First-principles data

With GLLB-SC, we obtain for alpha-Zr2N2S ([0001] axis strained uniaxially by -2.4%) a theoretical band gap of 1.83 eV. In the lab, Zr2N2S (P63/mmc) shows an optical gap of 2.9 eV (film, nanostructure, 99 nm, ellipsometry).

Calculations on InGaB2N4 (I-42m) ([001] axis strained uniaxially by -1.6%) with hybrid DFT (HSE06) yield a theoretical band gap of 3.43 eV.

Calculations on In2Ga5P7 (I-4m2) with hybrid DFT (HSE06) yield a theoretical band gap of 2.10 eV.

With DFT (LDA), we obtain for hcp Cd (P6_3/mmc) (at 6 gigapascals) a theoretical band gap of 0.00 eV. When Cd (P63/mmc) at ambient pressure is measured, the band gap is 0 eV (a metal, no gap).

Calculations on MgScAgNi (F-43m) with hybrid DFT (HSE06) yield a theoretical band gap of 0.00 eV.

With AM05, we obtain for fluorite CeO2 ([110] axis strained uniaxially by +2.4%) a theoretical band gap of 1.90 eV. Measurements on unstrained CeO2 (cubic, Fm-3m) find a band gap of 3.2 eV.

Calculations on YAlN2 (P3m1) ([1-100] axis strained uniaxially by +3%) with hybrid DFT (HSE06) yield a theoretical band gap of 2.87 eV.

Calculations on Mg2Zn3SSe4 (R3m) with DFT (r2SCAN) yield a theoretical band gap of 2.16 eV.

With OFR2, we obtain for Sn2GeSi9 (P3m1) a theoretical band gap of 0.00 eV.

Calculations on Y3Au2Ga (P4/mmm) with HSE12s yield a theoretical band gap of 0.00 eV.

Calculations on BeAg2PbSe4 (I-4) (on the lattice of BeAg2GeSe4) with hybrid DFT (HSE06) yield a theoretical band gap of 0.91 eV.

Calculations on V3PtN (Pm-3m) with revTPSS yield a theoretical band gap of 0.00 eV.